{"compound": "ordered Si0.75Ge0.25O2", "space_group": "#5", "method": "PBEsol", "volume [Å³ per atom]": 14.7}
{"compound": "Al3AsP2", "space_group": "#156", "system": "neutral Al vacancy defect (VAl) (next to 3 As and 1 P), 24-atom host supercell, chemical potentials taken from the elemental phases", "method": "PBEsol", "remark": "doubtful", "formation energy [eV]": 3.87}
{"compound": "Ta2VC3", "space_group": "#71", "system": "(010) surface plane, 4.4 Å slab", "method": "PBEsol", "remark": "doubtful", "density of states within about 0.2 eV of the Fermi level [states/eV per atom]": 0.424}
{"compound": "ordered Ta0.25Nb0.75", "space_group": "#225", "system": "substitutional Zr impurity at the Ta site (ZrTa), substituted fraction x = 1/8", "method": "SCAN", "remark": "doubtful: it includes the strain energy of another functional's geometry", "substitution energy [eV]": 0.37}
{"compound": "Li2VAlO4", "space_group": "#59", "system": "(100) surface plane, 6.0 Å slab", "method": "r²SCAN+D3(BJ)", "remark": "doubtful: it includes the strain energy of another functional's geometry", "surface energy [J/m²]": 0.98}
{"compound": "LiBi2", "space_group": "Cmcm", "system": "(010) surface, 7.6 Å film", "method": "MACE-MPA-0 (machine-learned potential)", "surface energy [J/m²]": 0.39}
{"compound": "RhCo", "space_group": "R-3m", "method": "MACE-MPA-0 (machine-learned potential)", "volume [Å³ per atom]": 13.0}
{"compound": "TaRu", "space_group": "R-3m", "method": "PBE", "remark": "doubtful: it includes the strain energy of another functional's geometry", "formation energy [eV per atom]": 0.01}
{"compound": "HfZrTi2O8", "space_group": "#1", "method": "PBE", "highest zone-centre vibration of the computed cell [cm⁻¹]": 745.4, "energy of mixing from HfTiO4 and ZrTiO4 in the P21 structure [meV/atom]": 0.324}
{"compound": "YScInN3", "space_group": "#44", "system": "(100) surface plane, 10.0 Å slab", "method": "PBE+rVV10L", "remark": "doubtful: it includes the strain energy of another functional's geometry", "surface energy [J/m²]": 2.27}
{"compound": "Ag3Sn", "system": "(100) slab, roughly 7 angstroms thick", "method": "LDA", "computed band gap [eV]": 0.00}
{"compound": "W3MoSeS5Te2", "space_group": "#6", "method": "GW (G0W0@PBE)", "computed band gap [eV]": 1.07}
{"compound": "Mn3Sn", "space_group": "P63/mmc", "system": "(0001) surface, 4.3 Å film", "method": "PBE", "mean distance to the nearest neighbour [Å]": 2.658, "distance between the film's outermost nuclei [Å]": 2.954, "shortest distance between two atoms [Å]": 2.624}
{"compound": "HfN", "space_group": "P63/mmc", "system": "(10-10) surface, 8.1 Å film", "method": "r2SCAN", "remark": "doubtful: it includes the strain energy of another functional's geometry", "surface energy [J/m²]": 2.26}
{"compound": "NbWS4", "space_group": "#160", "system": "neutral S vacancy defect (VS) (site 1 of 4), 24-atom host supercell, chemical potentials taken from the elemental phases", "method": "PBE+D3(BJ)", "formation energy [eV]": 3.78}
{"compound": "Hg2ZnS2Se", "space_group": "P3m1", "system": "(11-20) surface, 6.2 Å film", "method": "LDA", "remark": "doubtful: it includes the strain energy of another functional's geometry", "surface energy [J/m²]": 0.41}
{"compound": "HfTaS2Te2", "space_group": "P2/m", "system": "sheet, 3 layers", "method": "rev-vdW-DF2", "computed band gap [eV]": 0.00}
{"compound": "ordered Ga0.5Al0.5N", "space_group": "#8", "system": "neutral Al vacancy defect (VAl) (site 1 of 2), -3.6% biaxial strain in the (100) plane (hexagonal {0001}), 32-atom supercell", "method": "HSE06", "remark": "doubtful: the moment doesn't fit the electron count, so bands are partly filled on this k-mesh", "computed widest gap near the Fermi level [eV]": 1.343, "computed gap between filled and empty levels [eV]": 0.000, "net spin moment of the cell [μB]": 2, "largest spin moment on one atom [μB]": 0.573}
{"compound": "B2AlP2Sb", "space_group": "#156", "system": "substitutional Ge impurity at the Sb site (GeSb), substituted fraction x = 1/4", "method": "PBE", "computed widest gap near the Fermi level [eV]": 0.295, "computed gap between filled and empty levels [eV]": 0.000}
{"compound": "TiGeSi", "space_group": "#44", "system": "(010) surface plane, 3.5 Å slab", "method": "LDA", "remark": "doubtful: the gap is so narrow that the bands may be crossed or inverted", "computed smallest direct gap [eV]": 0.047}
{"compound": "gallium niobate", "space_group": "#12", "system": "(100) surface plane, 6.0 Å slab", "method": "HSE06@PBE", "electron affinity [eV]": 3.09}
{"compound": "gallium", "space_group": "#64", "system": "(010) surface plane, 15.6 Å slab", "method": "r2SCAN", "work function [eV]": 4.73, "experimental value": "Ga (Cmce): work function = 4.35 eV (polycrystal, 273 K, photoemission)"}
{"compound": "Ti2CuAl", "space_group": "#47", "system": "neutral Cu-on-Al antisite defect (CuAl), 32-atom host supercell, chemical potentials taken from the elemental phases", "method": "MACE-MPA-0 (machine-learned potential)", "formation energy [eV]": 0.69}
{"compound": "YScN2", "space_group": "C2/m", "method": "PBEsol", "formation energy [eV per atom]": -1.93}
{"compound": "TlAuP2", "space_group": "#160", "system": "(11-20) surface plane, 8.1 Å slab", "method": "PBEsol", "mean distance to the nearest neighbour [Å]": 2.398, "distance between the film's outermost nuclei [Å]": 7.119, "shortest distance between two atoms [Å]": 2.302}
{"compound": "α-MoB2", "space_group": "P6/mmm", "system": "(11-20) surface, 6.0 Å film", "method": "PBEsol", "density of states within about 0.2 eV of the Fermi level [states/eV per atom]": 0.533}
{"compound": "InGaNAs", "space_group": "#160", "system": "(11-20) surface plane, 5.6 Å slab", "method": "r2SCAN", "electron affinity [eV]": 4.59}
{"compound": "CrReO4", "space_group": "#215", "method": "r2SCAN", "largest spin moment on one atom [μB]": 3.237, "experimental value": "CrReO4 (C2/m): ordered moment = 1.91 μB (for Cr, 2 K, neutron powder diffraction)"}
{"compound": "zinc telluride", "space_group": "#119", "system": "neutral Te-on-Zn antisite defect (TeZn), 32-atom supercell at -1% equibiaxial strain parallel to (001), Te-rich growth conditions", "method": "LAK", "remark": "doubtful: it includes the strain energy of another functional's geometry", "formation energy [eV]": 2.16}
{"compound": "TaNbAsP", "space_group": "#44", "method": "r2SCAN", "lattice constant a [Å]": 3.376, "lattice constant b [Å]": 3.403, "lattice constant c [Å]": 11.61, "density [g/cm³]": 9.459, "mean distance to the nearest neighbour [Å]": 2.555, "shortest distance between two atoms [Å]": 2.526}
{"compound": "ordered Hf0.5Zr0.5O2", "space_group": "#7", "method": "PBEsol", "formation energy [eV per atom]": -3.53}
{"compound": "AlBAs2", "system": "(11-20) slab, ~9 Å thick ({110} of the parent cubic lattice), outermost As replaced by P", "method": "PBEsol", "ionization energy [eV]": 5.00}